With r2SCAN, we obtain for Ti₂TaW₅ (C2/m, #12) an atomic volume of 16 Å^3/atom.
With PBEsol, we obtain for ZrHfRu2 (Fm-3m) an atomic volume of 17 Å^3/atom.
Calculations on CaB₂C₂ (Pnnm, #58) with r2SCAN yield an atomic volume of 11 Å^3/atom.
With r2SCAN, we obtain for InGaSbAs (P4/nmm) an atomic volume of 24 Å^3/atom.
Calculations on ScTlS₂ (R3̄m, #166) with PBEsol yield an atomic volume of 22 Å^3/atom.
With PET-OMat-S (machine-learned potential), we obtain for La₄SnSe₂S (I4/mmm, #139) an atomic volume of 30 Å^3/atom.
Calculations on Cr₂Co (Fd3̄m, #227) ((111) in-plane biaxial strain of -1%) with r2SCAN+rVV10 yield an atomic volume of 11 Å^3/atom.
Calculations on Ge5Sn3 (R3m) with HSE06 yield an atomic volume of 27 Å^3/atom.
With PBEsol, we obtain for wurtzite GaAs (P63mc) an atomic volume of 23 Å^3/atom. In experiments on GaAs (F-43m), the volume is 22.59 Å³/atom (diffraction).
Calculations on AlB2-type manganese diboride (+1.5% strain applied along the [11̄00] axis) with PBEsol yield an atomic volume of 7 Å^3/atom. Experiment gives unstrained MnB2 (P6/mmm) a volume of 7.93 Å³/atom (diffraction).
With r2SCAN+rVV10, we obtain for FeC₄O₄ (Ibam, #72) an atomic volume of 14 Å^3/atom.
Calculations on Ge₉C (R3m, #160) (+1.6% strain applied along the [0001] axis) with GFN1-xTB (tight binding) yield an atomic volume of 22 Å^3/atom.